crystal & space group & case & method & result & experiment \\
\hline
La2AlGe & Pmmn & - & PBE & density ρ 5.58 g/cm³; cohesion energy 4.56 eV/atom; DOS(E$_{F}$) 0.78 per eV per atom & - \\
β-Zn$_{3}$(BO$_{3}$)(PO$_{4}$) & - & - & r²SCAN & density ρ 4.35 g/cm³; formation energy with respect to competing phases 1 meV/atom; cohesion energy 4.91 eV/atom & density = 4.33 g/cm³ (β, hexagonal, experimental) \\
Ca$_{2}$YPd & Pnma & - & r²SCAN & formation energy from the elements -0.39 eV/atom & - \\
NbSBr & I$\bar{4}$m2 & - & r²SCAN & mean atomic volume 22.9 Å^3/atom & - \\
Sc2Ru & I4/mcm & (110) surface & PBE & work function Φ 2.91 eV & - \\
STF-type SiO2 at 310 K and 2.2 bar & - & Xe alone & VASP (rev-vdW-DF2) & Q$_{st}$ 26.5 kJ mol⁻¹; barrier to molecular transport through the crystal 1.42 RT & - \\
NaAsSe2 & Cc & - & HSE06 & calculated minimum direct band gap 1.82 eV & NaAsSe2 (gamma, monoclinic Pc): band gap = 1.87 eV (powder, 300 K, diffuse reflectance) \\
ordered Sr$_{0.5}$Ca$_{0.5}$SiN$_{2}$ & I$\bar{4}$ & - & r²SCAN & calculated minimum direct band gap 4.26 eV & - \\
CaPd$_{3}$ & Pm$\bar{3}$m & - & r²SCAN & mean atomic volume 17.1 Å^3/atom & - \\
Ag2MgBr4 & Fd-3m & ion: Ag, by: vacancy, directions: 3 & PBEsol (on a learned potential's structures, which DFT didn't relax again where its forces were small, with any size correction from that potential's own relaxations) & silver vacancy migration energy for three-dimensional diffusion 0.06 eV & - \\
Li$_{3}$BN$_{2}$ & I4$_{1}$/amd & - & r²SCAN & formation energy from the elements -0.96 eV/atom & Li3BN2 (P42/mnm): formation enthalpy = -534.5 kJ/mol (high-temperature oxide melt drop solution calorimetry) \\
K4SnO4 & P-1 & - & r²SCAN & formation energy from the elements -1.68 eV/atom & - \\